Calculated properties

r2SCAN gives 1T-PdSe2 (+2.4% uniaxial deformation along [0001]) a calculated band gap of 0.00 eV. Experiment gives unstrained PdSe2 (Pbca) a band gap of 0.4 eV (thermal gap).
PBEsol+SOC gives tetragonal Co2NiIn (P4/mmm) a net magnetic moment μ of 0.76 μB per atom.
PBEsol predicts that tetragonal Hf3TiFe4 (P4/mmm) has a V/N of 14.2 A^3/atom.
r2SCAN predicts that orthorhombic CaH2F4 (Fddd) has an electron effective mass m* of 0.58 m_0.
HSE06 gives hexagonal Fe6CGe2 (P-62m) (remark: doubtful: the cell isn't fully relaxed) a formation energy of 0.14 eV atom⁻¹.
PET-OMat-S (machine-learned potential) gives tetragonal HfRu6Sn (P4/mmm) a min. optical phonon freq. at Γ (imag. as negative) of 64.48 1/cm.
r2SCAN predicts that trigonal HfCSi2O8 (P3) has a formation energy of -2.52 eV atom⁻¹.
PET-OMAD-S+D3(BJ) (machine-learned potential) predicts that orthorhombic C13H6F3I2N (P2_12_12_1) (at 4 gigapascals) has a V/N of 10.8 A^3/atom. In experiments on C13H6F3I2N (P212121) at ambient pressure, the volume is 13.91 Å³/atom (120 K, diffraction).
r2SCAN+SOC gives FeIr3 (Pm-3m) (on the lattice of UIr3) a calculated band gap of 0.00 eV.
LDA gives cubic KHgBr3 (Pm-3m) a formation energy of -1.23 eV atom⁻¹. In experiments on KHgBr3 (phase not stated), the formation enthalpy is -550.2 kJ/mol, or -1.1405 eV/atom.
MACE-MPA-0 (machine-learned potential) predicts that tetragonal YMn2GeSi (I4mm) has a V/N of 16.4 A^3/atom.
PBEsol predicts that tetragonal Mn2Ir2Co2GaSi (P-4m2) (remark: doubtful) has a magnetocrystalline anisotropy energy (positive for an easy axis) of -0.056 meV per atom.
PBEsol predicts that PtZn2Al (P63/mmc) has a V/N of 15.3 A^3/atom.
EAM (force field) predicts that tetragonal PdAu4Ag3 (I4/mmm) ((001)-plane biaxial strain: +2.4%, cell clamped out of plane) has a ΔE vs. the undeformed cell of 16.98 meV per atom and a mean in-plane normal stress in the tension-positive convention of 6.299 GPa.
HSE06 predicts that MgLa2HfO6 (R-3) (on the lattice of MgLa2GeO6) has a calculated band gap of 6.53 eV.
r2SCAN predicts that Ti2WRuN4 (P-6m2) has a formation energy of -0.80 eV atom⁻¹.
PET-OMat-S (machine-learned potential) gives monoclinic Ta2NbMo6 (C2/m) a V/N of 16.5 A^3/atom.
HSE12s+SOC predicts that trigonal HfZr3Sb2P2 (P3m1) (biaxial ε∥ = -1%, (10-10) plane) has a density of states within about 0.2 eV of the Fermi energy of 0.191 states/eV per atom.
PBEsol gives rhombohedral Nb5CN4 (R-3m) (remark: doubtful) a density of states within about 0.2 eV of the Fermi energy of 0.481 states/eV per atom.
OFR2 predicts that tetragonal Ti4PtAl5 (P4/mmm) has a density of states within about 0.2 eV of the Fermi energy of 0.696 states/eV per atom.
rVV10 predicts that cubic Kr (Fm-3m) (at 4.5 gigapascals) (remark: doubtful) has a hole effective mass (harmonic mean over directions) of 1.024 m_0.
HSE06 gives Zn4S2SeTe (C2) a ρ of 4.849 g/cm^3 and an avg. NN distance rNN of 2.411 Å.
MS-B86bl predicts that tetragonal NbZn2Sn (P4/mmm) has a V/N of 17.0 A^3/atom.
r2SCAN+D3(BJ) predicts that NbPt3S8 (P-3m1) (+1.2% biaxial strain in the (0001) plane) has a density of states within about 0.4 eV of the Fermi energy of 0.195 states/eV per atom, a ΔE vs. the undeformed cell of 3.530 meV per atom and a mean in-plane normal stress in the tension-positive convention of 2.490 GPa.
vdW-DF-cx predicts that trigonal Ca6SO2Cl6 (P-31m) has an electron effective mass m* of 0.81 m_0.
TPSS gives tetragonal VRu2Ga (P4/mmm) a density of states within about 0.4 eV of the Fermi energy of 0.511 states/eV per atom.
PET-OMat-S (machine-learned potential) predicts that tetragonal BaPt2P (I4_1/amd) (biaxial ε∥ = +4.5%, (110) plane) has a ΔE vs. the undeformed cell of 29.17 meV per atom and a mean in-plane normal stress in the tension-positive convention of 3.985 GPa.
r2SCAN gives rhombohedral La2AsBi (R-3m) a density of states within about 0.4 eV of the Fermi energy of 0.152 states/eV per atom.
PET-MAD-S 1.6 (machine-learned potential) predicts that tetragonal Ti2WB2 (P4/mbm) has a formation energy of -0.74 eV atom⁻¹.
PBEsol predicts that trigonal La9Ru2Sn3 (P-3m1) has a density of states within about 0.4 eV of the Fermi energy of 0.810 states/eV per atom.
r2SCAN gives orthorhombic V5In (Cmmm) a density of states within about 0.2 eV of the Fermi energy of 0.748 states/eV per atom, a G_Hill of 76.80 GPa, a Young's modulus (Voigt–Reuss–Hill average) of 200.1 GPa, a Poisson's ratio νH in the Hill approximation of 0.303, an aggregate compressional wave velocity VP of 6.200 km s⁻¹ and a polycrystalline shear wave velocity of 3.298 km s⁻¹.
PBEsol predicts that chalcopyrite CdSiAs2 has a V/N of 23.7 A^3/atom.